DFT results

r²SCAN predicts that tetragonal Ca5Rh2Hg (space group I4/mcm, tetragonal) has a volume of 27.0 Å³/atom.
r²SCAN predicts that orthorhombic Sr3Cd4Sn4 (space group Immm, orthorhombic) has a volume of 28.4 Å³/atom.
r²SCAN predicts that tetragonal CeGa2Al2 (space group I4/mmm, tetragonal) has a volume of 19.8 Å³/atom.
r2SCAN+U predicts that orthorhombic Mg3(AsO4)2 (space group Cmce, orthorhombic) has a volume of 10.7 Å³/atom.
r2SCAN+rVV10 predicts that Na2MgSiO4 (space group Pc) has a volume of 12.4 Å³/atom. When it is measured, the volume is 12.65 Å³/atom (diffraction).
r²SCAN predicts that orthorhombic NaScTiO4 (space group Pmc2_1, orthorhombic) has a volume of 11.0 Å³/atom.
r2SCAN+rVV10 predicts that monoclinic Sr4UN4 (space group C2/m, monoclinic) has a volume of 20.1 Å³/atom.
HSEsol gives orthorhombic Y3GaO6 (space group Cmc2_1, orthorhombic) a volume of 12.9 Å³/atom.
r²SCAN predicts that rhombohedral ScHfNb2C4 (space group R-3m, rhombohedral) has a volume of 11.8 Å³/atom.
r²SCAN gives monoclinic SnTe3 (space group P2_1/m, monoclinic) a volume of 35.3 Å³/atom.
r2SCANh predicts that monoclinic ordered Mg0.0625Zn1.9375OS (space group C2, monoclinic) has a volume of 15.2 Å³/atom.
PBEsol predicts that rhombohedral ordered Hf0.2Zr0.8N (space group R-3m, rhombohedral) has a volume of 11.7 Å³/atom.
r2SCAN+rVV10 predicts that hexagonal CaIn2 (space group P6_3/mmc, hexagonal) has a volume of 26.6 Å³/atom.
HSE06 predicts that rhombohedral Bi6O8Te (space group R-3, rhombohedral) has a volume of 22.0 Å³/atom.
HSEsol predicts that tetragonal IrZn15Sn16Sb32 (space group P-4, tetragonal) has a volume of 30.8 Å³/atom.
r²SCAN gives C15 ZrMo2 (space group Fd-3m, cubic) a volume of 18.2 Å³/atom. As measured, it has a volume of 18.15 Å³/atom (diffraction).
r²SCAN predicts that triclinic ordered In0.5Al0.5N (space group P1, triclinic) (no spin) has a volume of 12.8 Å³/atom.
r²SCAN predicts that monoclinic In7V8WO32 (space group C2/m, monoclinic) has a volume of 13.5 Å³/atom.
r²SCAN predicts that rhombohedral Y2Zr2N3 (space group R-3m, rhombohedral) has a volume of 15.4 Å³/atom.
PBE0 gives α-Ga2O3 (space group R-3c, rhombohedral) a volume of 9.6 Å³/atom. In experiments on Ga2O3 (C2/m), the volume is 10.44 Å³/atom (273 K, diffraction).
r2SCAN+rVV10 gives LiGe3AsTe5 (space group Cm) a volume of 26.4 Å³/atom.
r2SCAN+rVV10 gives hexagonal GeSb4Te7 (space group P-3m1) (no spin) a volume of 31.7 Å³/atom.
r2SCAN+U gives rhombohedral Ca4CoO6 (space group R-3c, rhombohedral) a volume of 12.1 Å³/atom.
r2SCAN+rVV10 predicts that tetragonal YZnSn2 (space group P4/nmm, tetragonal) has a volume of 22.9 Å³/atom.